DFT results

crystal; space group; system; method; remark; result; measured
AlNiY (10-10); P-62m; 6.0 Å thick film; DFT (PBE); -; "mean distance to the closest neighbouring atom 2.609 Å; slab thickness d between the centres of the outermost atoms 4.706 Å; minimum nearest-neighbour distance 2.498 Å"; -
CNNbTi (11-20); R3m; 7.7 Å thick film; MACE-MPA-0 (machine-learned potential); -; surface energy σ 2.50 J/m2; -
Al3Ba3Ge2Si (10-10); R32; 8.7 Å thick film; DFT (PBE); -; "mean distance to the closest neighbouring atom 2.836 Å; slab thickness d between the centres of the outermost atoms 7.186 Å; minimum nearest-neighbour distance 2.433 Å"; -
Al2Th (11-20); P6/mmm; 8.8 Å thick film; DFT (r2SCAN); -; surface energy σ 1.55 J/m2; -
CoGePtSi; Pmn21; -; DFT (PBEsol); -; ΔHf -0.53 eV atom⁻¹; -
Ge2SSe2Sn; P3m1; -; AM05; -; "computed max. energy gap near EF 0.217 eV; computed energy of the lowest unoccupied state relative to the highest occupied state 0.217 eV"; -
silver (Ag); Im-3m; -; DFT (PBE); -; atomic volume 17.8 A^3/atom; Ag (Fm-3m): volume = 16.87 Å³/atom (diffraction)
ordered Sn0.5Ge0.5Se0.5Te0.5; Pm; 2D sheet, thickness of 2 layers; GLLB-SC; -; computed direct band gap 0.682 eV; -
BaAg5; P6/mmm; neutral Ag vacancy (8-fold site), 36-atom cell; DFT (PBEsol); -; "average outward displacement of the defect's nearest neighbors 0.013 Å; max. displacement of host atoms 0.050 Å"; -
CoPd (110); Pmmm; 6.4 Å thick film; DFT (PBEsol); -; computed bandgap 0.00 eV; bulk Pd0.5Co0.5 (alloy): band gap = 0 eV (metallic, no gap)
CO6Si2; C2; neutral H interstitial, cell size N_atoms = 36; HSE06@PBE; -; "computed energy of the lowest unoccupied state relative to the highest occupied state 3.606 eV; total spin moment ms of the cell 1 μB; largest on-site spin moment 0.280 μB"; -
CGe2Si3; Cm; substitutional B on the Si site (site 2 of 6), 1/18 substitution; DFT (PBE); -; energy of substitution 0.40 eV; -
ordered In0.25Ga0.75Se; P3m1; substitutional Sb on the Se site (site 3 of 4), 6.25% Sb-doped, under -1% (0001) epitaxial strain; hybrid DFT (HSE06); doubtful; "total spin moment ms of the cell 0.000 μB; largest on-site spin moment 0.000 μB"; -
CGeSi6 (010); Cm; 5.5 Å thick film; DFT (LDA); doubtful: the cells may differ in a second way, such as a distortion that only some of them made, so their differences needn't come from the stated change; work function 5.00 eV; -
Nb3RuN4; P3m1; Sn substituting for Nb (site 1 of 3), under -0.75% of biaxial strain in the (0001) plane, 16.7% Sn; PW91; -; density of states N(E) averaged over approximately EF ± 0.4 eV 0.455 states/eV per atom; -
3C-silicon carbide (110); F-43m; 4.6 Å thick hydrogen-passivated film; DFT (PBEsol); -; electron affinity 2.68 eV; -